rSCAN predicts that rocksalt dipotassium disulfide (remark: doubtful: it includes the strain energy of another functional's geometry) has an energy relative to the P-62m structure of 691.4 meV/atom.
r²SCAN gives wolframite-type indium vanadate (P2/c) ((001) biaxial strain, ε = +0.8%) a volume of 11.1 Å³ per atom. In experiments on unstrained InVO4 (Cmcm), the volume is 13.53 Å³/atom (diffraction).
revTPSS gives Li3Pd2PtSi3Y3 (Imm2) (remark: doubtful) a hole mass (harmonic mean over directions) of 0.270 m_e.
BEEF-vdW gives AgCo4 (R-3m) a magnetic moment of 1.33 μB per atom.
mBEEF gives MoNbW5 (Cm) ((001) biaxial strain, ε = +3%) a calculated band gap of 0.00 eV.
GGA-PBEsol gives NpP (neptunium monophosphide) (P-6m2) a bulk modulus of 88 GPa.
PBEsol+SOC predicts that AuCrNNi2 (P4/mmm) (remark: not the ground state) has a calculated band gap of 0.00 eV.
r²SCAN predicts that RbSe2Yb (P63/mmc) (remark: 4f levels left out) has a calculated band gap of 2.44 eV.
SevenNet-0 (machine-learned potential) gives F6HgKLiRb (P42/mmc) a volume of 15.8 Å³ per atom.
HSEsol+SOC predicts that C5TaTi4 (I4/m) has a calculated band gap of 0.00 eV.
GGA-PBEsol predicts that Ge2Ni3SiZr3 (P-62m) has a bulk modulus of 169 GPa.
LDA gives FeIr3 (I4/mmm) a density of states within about 0.2 eV of the Fermi level of 1.243 states/eV per atom, a mean Fermi velocity of 3.714 10⁵ m/s, a spin polarisation near the Fermi level of 2.52 % and a largest spin moment on one atom of 2.092 μB.